M'-YTaO₄ [No. 13] | hybrid DFT (HSE06) | calculated band gap: 5.71 eV [observed: optical gap = 5.1 eV (at an unstated temperature, from absorption and luminescence, on a powder)]
rhombohedral CuSbTe₂ [No. 166] | hybrid DFT (HSE06) | calculated band gap: 0.95 eV
tetragonal CoSnPb [No. 125], periodic 2/2 multilayer | HISS | calculated band gap: 0.00 eV
trigonal MgZnS₂ [No. 156], periodic 3/3 multilayer | DFT-PBEsol | calculated band gap: 2.37 eV
monoclinic Zr₃Pt₂Ni [No. 11] | hybrid DFT (HSE06) | calculated band gap: 0.00 eV
orthorhombic Ti₄InPb [No. 38], periodic 1/1 multilayer | hybrid DFT (HSE06) | calculated band gap: 0.00 eV
tetragonal Sc₂Pt₂Pd₂ZnCd [No. 115], periodic 2/2 multilayer | vdW-DF-cx | calculated band gap: 0.00 eV
orthorhombic ZnSiSbAs [No. 24], periodic 1/1 multilayer | M06-2X | calculated band gap: 3.06 eV
trigonal HfTiBr₆ [No. 162] | PBEsol+DMFT | calculated band gap: 0.00 eV
orthorhombic NiGe [No. 62] | hybrid DFT (HSE06) | calculated band gap: 0.00 eV
cubic VRu₃ [No. 221] | WC | calculated band gap: 0.00 eV
β-Cu₃Ti | DFT-PBEsol | calculated band gap: 0.00 eV